Calculated properties

Cl4Cs2I2Te (I4/mmm) | GW (G₀W₀@PBEsol) | theoretical band gap 3.17 eV
C3Ti2V (I4/mmm), (100) slab, t_film = 4.5 Å | HSE06 | theoretical band gap 0.00 eV
AlLa2Si (Amm2) | HISS+SOC | theoretical band gap 0.00 eV
GaO4Ta (Pbcn), (010) slab, t_film = 17.4 Å | HSE06 | theoretical band gap 4.67 eV; vs experimental value: bulk GaO4Ta (P2/c): band gap 4.61 eV (powder, diffuse reflectance)